DFT results

KZrF5 (potassium zirconium fluoride) (space group Immm), (100) surface plane, thickness t = 10.4 Å by HSE06 → calculated direct band gap 7.975 eV
AlGaSSe (space group P3m1), atomically thin sheet, number of layers: 2 by r2SCAN → calculated direct band gap 2.519 eV
LiSrP (lithium strontium phosphide) (space group P6_3/mmc), (11-20) surface plane, thickness t = 6.5 Å by AM05 → calculated direct band gap 0.538 eV
tetragonal scheelite BVO by r²SCAN+D3(BJ)-ATM → calculated direct band gap 2.470 eV
Hf2Ti2SnS10 (hafnium titanium tin sulfide) (space group C2/m), atomically thin sheet, number of layers: 2 by HSE12s → calculated direct band gap 1.723 eV, harmonic mean of the directional hole effective masses 0.334 m₀
ordered InP0.6Sb0.4(100) surface (space group C2), thickness t = 14.5 Å by HSE06 → calculated direct band gap 1.443 eV
BiOS(100) surface (space group I4/mmm), thickness t = 3.9 Å by LDA → calculated direct band gap 1.609 eV
ScZrTaO6 (scandium zirconium tantalum oxide) (space group P4_2nm), (100) surface plane, thickness t = 4.8 Å by HSE06 → calculated direct band gap 5.597 eV
ClIPdSe (space group P-1), atomically thin sheet, 1-layer slab by SCAN+rVV10 → calculated direct band gap 1.496 eV
YBr3 (yttrium bromide) (space group R-3), atomically thin sheet, 1-layer slab by HISS → calculated direct band gap 5.919 eV
IKO6Pt(11-20) surface (space group P312), thickness t = 5.2 Å by HSE06 → calculated direct band gap 2.834 eV
Sb6Se4Te5 (space group C2/m) by HISS → calculated direct band gap 0.268 eV
ordered CdSe0.6Te0.4(010) surface (space group R3m), thickness t = 8.8 Å by HSE06 → calculated direct band gap 2.120 eV; vs expt.: CdSe0.6Te0.4 (hexagonal, P63mc): band gap 1.55 eV (film, optical absorption)
FrCdP (francium cadmium phosphide) (space group P4/nmm), (100) surface plane, thickness t = 6.7 Å by HSEsol+SOC → calculated direct band gap 0.866 eV
Mg2V2O7 (magnesium pyrovanadate) (space group C2/m), (110) surface plane, thickness t = 10.1 Å by MS1 → calculated direct band gap 3.401 eV
Cu2MgSe3SiTe(010) surface (space group Cm), thickness t = 12.2 Å by r2SCAN → calculated direct band gap 1.885 eV